First-principles data

GaAl₃N₄ in P4̄3m, +5.4% shear strain between [001] and [110]; PBEsol0; theoretical band-gap energy: 5.00 eV [observed: Al0.75Ga0.25N (alloy, wurtzite, P63mc): band gap 5.25 eV (film, 300 K, deep-UV photoluminescence)]